Calculated properties

| Formula | Symmetry | Case | experiment | Theory | Result |
|---|---|---|---|---|---|
| fluorite-type LaH2 | Fm-3m | - | volume = 15.00 Å³/atom (diffraction) | HISS | volume 15 Å³ per atom |
| Cr1 Ti2 | Cmcm, #63 | (001) in-plane biaxial strain of -1% | - | HSE06 | density of states within about 0.2 eV of the Fermi level 0.835 states/eV per atom; energy relative to the unstrained cell 2.486 meV/atom; mean in-plane stress, positive in tension -2.721 GPa |